Simulation summary

When HfZr2 [P6/mmm] is calculated with HSE03, the calculated energy gap is 0.00 eV. Experimentally, HfZr2 (phase not stated) has a band gap of 0 eV (a metal, no gap). When Sr4H5F3 [P-43m, #215] is calculated with EV93, the average electron effective mass is 1.15 mₑ. When CuNbO3 [R-3, #148] is calculated with DFT-PBEsol, the calculated energy gap is 1.17 eV. In the lab, CuNbO3 (C2/m) shows a band gap of 1.89 eV (powder, diffuse reflectance). We ran DFT-PBEsol on SrCu2Sn [R-3m, #166] and found that its stiffness matrix element C13 is 18.82 GPa, its stiffness matrix element C33 is 70.74 GPa, its stiffness matrix element C44 is 17.24 GPa, its direction-averaged Drude plasma frequency is 4.777 eV, its unscreened plasma energy in the basal plane is 5.399 eV and its ω_p ∥ c is 3.187 eV. We ran SevenNet-0+D3(BJ) (machine-learned potential) on HfPdGe [F-43m] (remark: without LO-TO splitting) and found that its highest phonon wavenumber at q = 0 (without LO–TO splitting) is 180 1/cm. When WZrMo2S8 [P-6m2, #187] is calculated with vdW-DF2, the enthalpy of formation is -1.02 eV per atom. We ran DFT-HSE06 on PdCuZn [I4mm, #107] (remark: doubtful: it relaxed to a cell whose proportions differ from the given one's by over 8%; without LO-TO splitting) and found that its highest phonon wavenumber at q = 0 (without LO–TO splitting) is 190 1/cm. When Sc3Ir2In [P4/mmm] is calculated with HISS, the lowest zone-center optical phonon frequency (negative if imaginary) is 72.55 1/cm.